How well do first-principles methods describe C8H2O3Br2 (P-1)?

Volume: calculated: r2SCAN+rVV10 13.51 Å³/atom | lab: 14.32 Å³/atom (297 K, diffraction)